Calculated properties

When LaScInN3 in Imm2 is calculated with DFT-PBEsol, the wavenumber of the lowest-lying optical phonon at the Brillouin zone centre (negative if imaginary) is 98.95 cm-1.
We ran DFT-PBE on SiSn in P3m1 and found that its unit cell dimension a is 4.286 angstrom, its c-axis length is 14.01 angstrom, its crystallographic density D_x is 4.376 g/cc, its mean distance to the closest neighbouring atom is 2.557 angstrom, its minimum first-shell coordination distance d_min of Sn is 2.623 angstrom and its d_max from Sn to its first coordination shell is 2.880 angstrom.
In the lab, TaP (I41md) shows a density of 11.143 g/cm³ (X-ray). When TaP in #187 is calculated with DFT-PBEsol, the crystallographic density D_x is 11.36 g/cc, the mean distance to the closest neighbouring atom is 2.519 angstrom, the unit cell dimension a is 3.284 angstrom, the c-axis length is 3.318 angstrom and the ⟨d⟩ from the Ta site to its 6 NNs is 2.519 angstrom.
We ran DFT-PBE on Pt2Pd4Ge2Si in #6 and found that its density of states N(E) averaged over approximately E_F ± 0.2 eV is 0.217 states/eV per atom.
We ran PBE0@PBE on NaLaHf2S6 in Amm2 and found that its calculated direct band gap is 3.016 eV.
In the lab, unstrained SiC (4H, P63mc) shows an electronic permittivity of 6.78 (along c). We ran DFT-PBE on 4H-SiC in P63mc (+2.4% biaxial strain in the (0001) plane, other dimensions held) and found that its wavenumber of the lowest-lying optical phonon at the Brillouin zone centre (negative if imaginary) is 190.4 cm-1 and its mean electronic dielectric constant ε_∞ is 7.264.
When RuAg2Co3 in #156 is calculated with MACE-MPA-0 (machine-learned potential), the K_0 is 155 GPa.
When Cs2LiInCl6 (R-3m) is measured, the volume is 28.02 Å³/atom (diffraction). When Cs2LiInCl6 in #123 is calculated with PET-MAD-S 1.6+D3(BJ) (machine-learned potential), the average volume per atom is 27.8 Å3/atom.